Computed values

the CuInGeSe4 (101) surface [I-4, no. 82] was studied in DFT (r2SCAN) (remark: may be polar), where its surface energy equals 0.46 J/m2.

Within DFT (r2SCAN), CaAg4Ga2 [P42/mnm] is found to have a density of 7.49 g/cm³, an energy above competing phases of 51 meV/atom, a cohesive energy of 2.96 eV/atom and a states at Fermi level of 0.37 per eV per atom.

CeSc3(BO3)4 [R32, no. 155] was studied in DFT (r2SCAN), where its formation energy equals -3.28 eV/atom.

Sr3CaO4 [Cmmm, no. 65] (temperature: 300, grain: 20) was studied in Boltzmann equation in PET-MAD, on a structure that the potential relaxed and DFT didn't, where its mean lattice thermal conductivity in grains of 20 nm at 300 K by the Boltzmann equation in a learned potential equals 2.78 W/(m K).

CaAu6Bi2 [P3m1, no. 156] was studied in r2SCAN+rVV10, where its density equals 14.39 g/cm³, its energy above competing phases equals 15 meV/atom, its cohesive energy equals 3.62 eV/atom and its states at Fermi level equals 0.29 per eV per atom.

Within linear response in r2SCAN, Ru2B3 [P6_3/mmc, no. 194] is found to have an electron-phonon coupling λ of 0.13.

wurtz-stannite Li2CdGeO4 was studied in r2SCANh, where its volume equals 11.5 Å³/atom. In the lab, Li2CdGeO4 (Pmn21) shows a volume of 11.65 Å³/atom (diffraction).

melilite-type Sr2ZnGe2OS6 was studied in r2SCAN+rVV10, where its volume equals 22.7 Å³/atom. Experimentally, it has a volume of 22.92 Å³/atom (293 K, diffraction).

Ti3Zn2O [P4_132, no. 213] was studied in r2SCAN+rVV10, where its bulk modulus equals 155 GPa.

KCdAuSe2 [Cmme, no. 67] was studied in hybrid DFT (HSE06), where its computed least direct gap equals 2.80 eV and its computed band gap with spin-orbit coupling equals 2.37 eV.

Within DFT (r2SCAN), Pd4InGe [Pnma, no. 62] is found to have a formation energy of -0.51 eV/atom.

In2BiTe [R-3m] was studied in HSE06, intrinsic part, bands filled at 300 K, where its spin Hall conductivity in HSE06 equals 311 ħ/e S/cm and its spin Hall conductivity in HSE06 with the spin along its own flow equals 78 ħ/e S/cm.

Within DFT (r2SCAN), NaCu4S4 [P-3m1, no. 164] is found to have a product of λ and the phonons' mean square energy in r2SCAN, with any correction for spin-orbit coupling of 88 meV² and a logarithmic mean energy of the phonons that couple of 12.9 meV.

Cd2OTe [I-42d] was studied in hybrid DFT (HSE06), where its highest vibration at Γ, without the longitudinal shift, in HSE06 equals 406 cm⁻¹, its strength of the strongest infrared line in HSE06 equals 1156 km/mol per formula unit, its strength per volume of all the infrared lines in HSE06 equals 22.80 km/mol per Å³, its share of the strongest infrared line in the strength of all, in HSE06 equals 53 % and its frequency of the strongest infrared line in HSE06 equals 351 cm⁻¹.

Within DFT (r2SCAN), Y2MoO6 [P2/c, no. 13] is found to have a formation energy of -3.20 eV/atom.

Within r2SCAN+rVV10, the NbBr2Cl2 (121) surface [Immm, no. 71] is found to have a surface energy of 0.25 J/m2.